AlB2-type MgB2 [P6/mmm] | r2SCAN | phonon-limited basal-plane resistivity at 300 K: 6.655 μΩ cm | ρc (phonon-limited, 300 K): 6.377 μΩ cm | e-ph coupling constant: 0.684 | average distance an electron travels between collisions at 300 K: 18.38 nm [experimental value: resistivity 14.4 μΩ cm (polycrystal, 300 K, fully dense, minor MgO, four-probe), resistivity 9.6 μΩ cm (polycrystal, 300 K), electron–phonon coupling constant 0.9 (by McMillan's formula, from measured Tc and average phonon energy, mu* = 0.1 assumed)]
hexagonal LaScO3 [P-6m2] | vdW-DF-C09 | stiffness matrix element C13: 49.17 GPa | stiffness matrix element C33: 346.5 GPa | stiffness matrix element C44: 22.57 GPa | polycrystalline Poisson's ratio ν (Hill average): 0.361 | longitudinal wave velocity of the polycrystalline aggregate: 6.226 km s⁻¹ | transverse sound velocity vt of the polycrystalline aggregate: 2.902 km s⁻¹
tetragonal InGa2AlAs4 [I-42m] | PBEsol | calculated direct band gap: 0.470 eV
2H-SnS2 [P-3m1], +1.5% biaxial strain in the (0001) plane | PBE+D3(BJ) | stiffness matrix element C33: 28.05 GPa | stiffness matrix element C44: 12.26 GPa | elastic strain energy: 4.159 meV per atom | average of the two in-plane principal stresses (tension taken as positive): 2.093 GPa | polycrystalline Poisson's ratio ν (Hill average): 0.224 [experimental value: unstrained SnS2 (2H (also labelled 1T), trigonal berndtite, P-3m1): C33 39 GPa (single crystal, 295 K, rho*v_L^2 from time-domain Brillouin scattering velocity)]